Calculated properties

Crystal; Symmetry; Functional; Remark; V/N [A^3/atom]; measured
orthorhombic NiPS; No. 29; DFT (r2SCAN); -; 14.1; NiPS (P213): volume 14.16 Å³/atom (diffraction)
NaLa2TlSe2S2; P2/m; WC; -; 28.8; -
La2Zr3Zn2; R3m; MACE-MPA-0 (machine-learned potential); -; 24.5; -
monoclinic CuAgGaAlTe4; No. 5; PET-OMAD-S (machine-learned potential); -; 28.5; -
orthorhombic MnCo10Ni; No. 25; PET-OMat-S (machine-learned potential); -; 10.8; -
tetragonal Cs4CrTe4; No. 121; DFT (PBEsol); -; 46.5; -
monoclinic Cd3AlGa2Bi3Te3; No. 8; HISS; -; 32.9; -
orthorhombic ordered Hf0.25Ti0.75Si; No. 26; DFT (PBEsol); -; 15.1; -
beta-BiF3; -; DFT (PBEsol); -; 13.9; BiF3 (Fm-3m): volume 12.10 Å³/atom (295 K, diffraction)
tetragonal Lu5ScAl2N; No. 107; DFT (PBEsol); -; 21.1; -
monoclinic SnPb3HgSe5; No. 8; DFT (r2SCAN); doubtful: the cells may differ in a second way, such as a distortion that only some of them made, so their differences needn't come from the stated change; 28.2; -
MnCo4Te6; R-3; DFT (PBEsol); not the ground state; 18.6; -
wurtzite Si0.5Ge0.5; -; hybrid DFT (HSE06); -; 21.3; -
tetragonal Y5PdAl4; No. 123; DFT (PBEsol); -; 22.3; -
Hg2Zn3S4Se; Cm; hybrid DFT (HSE06); -; 22.8; -
monoclinic Au3Sn4; No. 12; DFT (PBEsol); -; 23.5; -
tetragonal Ru4Pt3; No. 139; DFT (PBEsol); -; 14.0; -
tetragonal MnBeSe2; No. 115; DFT (PBEsol); -; 20.5; -
monoclinic Fr2NaLi3P2; No. 6; DFT (PBEsol); -; 26.7; -
monoclinic In3Te2; No. 12; DFT (PBEsol); -; 29.7; -
tetragonal ordered Mg0.5Zn0.5Ag; No. 123; DFT (PBEsol); -; 16.3; Mg0.5Zn0.5Ag (Fm-3m): volume 16.78 Å³/atom (diffraction)
tetragonal CrNbF6; No. 123; DFT (r2SCAN); -; 15.9; CrNbF6 (I4/mmm): volume 16.22 Å³/atom (293 K, diffraction)
monoclinic Mg2Zn2SSe3; No. 8; SevenNet-0 (machine-learned potential); -; 24.3; -
orthorhombic YNiAl2; No. 65; DFT (r2SCAN); -; 18.4; -
orthorhombic Co4V2SiGe3; No. 38; PET-OMat-S (machine-learned potential); -; 13.4; -
monoclinic ZrSnS4; No. 12; PET-OMAD-S+D3(BJ) (machine-learned potential); -; 20.9; -
tetragonal TaVO5; No. 85; DFT (PBEsol); -; 13.2; TaVO5 (Pnma): volume 16.19 Å³/atom (diffraction)
YAgS2; P2/m; hybrid DFT (HSE06); -; 23.5; -
orthorhombic WIr3; No. 59; DFT (PBEsol); -; 14.3; WIr3 (P63/mmc): volume 14.35 Å³/atom (diffraction)
Ca4PbGeO8; Cmmm; DFT (r2SCAN); -; 13.3; -
orthorhombic In3AlP2As2; No. 42; r2SCANh; -; 25.3; -
rhombohedral Hf6Zn7; No. 166; SevenNet-0 (machine-learned potential); -; 17.4; -